[PET-OMAD-S (machine-learned potential)] InAuP₂ [No. 160] (remark: without LO-TO splitting): highest zone-center phonon = 303 cm-1
[r²SCAN] tetragonal silver indium diselenide (remark: without LO-TO splitting): highest zone-center phonon = 207 cm-1 [expt.: highest zone-centre phonon = 219 cm⁻¹ (single crystal, polarised far-infrared reflectivity at room temperature)]